| formula | space group | case | lab value | functional | mean atomic volume [Å^3/atom] |
|---|---|---|---|---|---|
| AlW | P-6m2, no. 187 | - | - | r²SCAN | 15 |
| NaGeCl3 | R3c | +0.75% biaxial strain in the (0001) plane | - | r2SCAN+D3(BJ)-ATM | 29 |
| Ga₂SSeTe | Cm, no. 8 | - | - | r²SCAN | 27 |
| AuCs₃I₂ | I4/mmm, no. 139 | - | - | GGA-PBEsol | 53 |
| B11 AuTi | P4/nmm, no. 129 | uniaxial [001] strain of +2.4% | unstrained AuTi (Pm-3m): volume 17.23 Å³/atom (diffraction) | PET-OMat-S (machine-learned potential) | 17 |
| PtCuSb | F-43m, no. 216 | - | - | PET-MAD-S 1.6 (machine-learned potential) | 19 |
| AlGa₃P₃N | Pmm2, no. 25 | - | - | r²SCAN | 17 |
| Al₄NP₃ | R3m, no. 160 | - | - | HSE | 18 |
| Cu2In4SbPTe4 | C222 | - | - | rev-vdW-DF2 | 31 |
| Cd₅Se₃Te₂ | Immm, no. 71 | - | - | SCAN+rVV10 | 25 |
| Zn₃Cd₃S₂Se₄ | P3m1, no. 156 | uniaxial [1-100] strain of -1.6% | - | r²SCAN | 24 |
| In₄Ag₃CdSr₄ | Pm, no. 6 | - | - | SevenNet-0 (machine-learned potential) | 29 |
| MgBaNF | P4/nmm, no. 129 | - | - | GGA-PBEsol | 17 |
| CrVO4-type aluminium orthophosphate | - | - | AlPO4 (P3121): volume 12.89 Å³/atom (diffraction) | r²SCAN | 10 |
| MgHfSiO5 | C2/c | - | - | r²SCAN | 13 |
| InSb₃STe₅ | Cm, no. 8 | - | - | r2SCAN+D3(BJ)-ATM | 31 |
| Ge3Si5 | I-42m | - | - | GFN1-xTB (tight binding) | 23 |
| AuTa | P4/nmm, no. 129 | - | - | BEEF-vdW | 18 |
| InTiSb | P4/nmm, no. 129 | - | - | HSE | 22 |
| SnSi₄Ge₂C | Pm, no. 6 | +1% biaxial strain parallel to (001) | - | r2SCAN+SOC | 20 |
| PbZnF₆ | R-3, no. 148 | - | volume 13.86 Å³/atom (diffraction) | PET-MAD-S 1.6 (machine-learned potential) | 14 |
| AlSnInSc | P-1, no. 2 | - | - | HSE | 21 |
| ZnMg₃Se₄ | Amm2, no. 38 | -2% biaxial strain parallel to (010) | - | r²SCAN | 26 |
| HgZnSSe | Pmm2 | - | - | r2SCAN+D4 | 24 |